Computed values

Cd2MgZn3S6 [No. 6] by r2SCAN meta-GGA => cell length a 6.842 Å, lattice constant b 3.945 Å, unit-cell parameter c 10.02 Å, density 4.020 g/cm3, mean NN distance 2.384 Å, β (conventional cell) 103.1 °
Mn4NiAl5 [No. 123] by r2SCAN meta-GGA => cell length a 2.737 Å, unit-cell parameter c 17.46 Å, density 5.248 g/cm3, mean NN distance 2.589 Å, min. Al–1NN distance 2.479 Å, first-shell Al bond distance (max.) 2.737 Å
As2Se3 [No. 12], -1% [010] uniaxial strain by HSE06+D3 => cell length a 13.80 Å, lattice constant b 3.668 Å, unit-cell parameter c 9.549 Å, density 5.332 g/cm3, mean NN distance 2.453 Å, min. Se–1NN distance 2.403 Å; vs experimental value: As2Se3 (C2/m): a = 13.37, b = 3.73, c = 9.31 Å (powder, diffraction, on the paper's own axes); unstrained As2Se3 (amorphous): density = 4.62 g/cm³ (290 K)
ordered Mn2FeGe0.5Si0.5 [No. 115] by DFT (PBEsol) (remark: doubtful) => cell length a 3.946 Å, unit-cell parameter c 5.592 Å, density 8.243 g/cm3, mean NN distance 2.410 Å, min. Mn–1NN distance 2.403 Å, first-shell Mn bond distance (max.) 2.847 Å
K2MnI6 [No. 225] by r2SCAN meta-GGA => cell length a 11.23 Å, density 4.195 g/cm3, mean NN distance 2.997 Å
Sr2Zn3Ga4Pb [P-4m2], -0.8% uniaxial strain along [110] by r2SCAN meta-GGA => cell length a 4.422 Å, unit-cell parameter c 11.13 Å, density 6.543 g/cm3, mean NN distance 2.745 Å, min. Sr–1NN distance 3.349 Å, first-shell Sr bond distance (max.) 4.020 Å
Ba2PbS3 [No. 164], ordered, space group P-3m1, 33% unlike pairs by HSE06 hybrid DFT => cell length a 4.435 Å, unit-cell parameter c 10.81 Å, density 5.214 g/cm3, mean NN distance 3.112 Å
NiIn5 [I4/mcm], +0.75% biaxial strain in the (001) plane by r2SCAN meta-GGA => cell length a 7.074 Å, unit-cell parameter c 10.75 Å, density 7.812 g/cm3, mean NN distance 2.836 Å, min. Ni–1NN distance 2.688 Å, first-shell Ni bond distance (max.) 2.910 Å
Y2V2O7 [No. 227], external pressure of 1.5 GPa by r2SCAN meta-GGA => cell length a 9.978 Å, density 5.238 g/cm3, mean NN distance 1.989 Å, min. Y–1NN distance 2.160 Å, first-shell Y bond distance (max.) 2.160 Å, volume change -0.699 %; vs experimental value: Y2V2O7 (Fd-3m) at ambient pressure: a = 10.014 Å (X-ray diffraction)
Ru3Ni [No. 44] by r2SCAN meta-GGA => cell length a 2.697 Å, lattice constant b 8.365 Å, unit-cell parameter c 4.558 Å, density 11.69 g/cm3, mean NN distance 2.583 Å
Mn3Pd5 [No. 123], ferromagnetic configuration by r2SCAN meta-GGA => cell length a 2.962 Å, unit-cell parameter c 13.73 Å, density 9.609 g/cm3, mean NN distance 2.657 Å
Hf2Nb2WC5 [R3m], at 3 GPa by r2SCAN meta-GGA => cell length a 3.182 Å, unit-cell parameter c 77.88 Å, density 11.48 g/cm3, mean NN distance 2.235 Å, min. Nb–1NN distance 2.221 Å, first-shell Nb bond distance (max.) 2.263 Å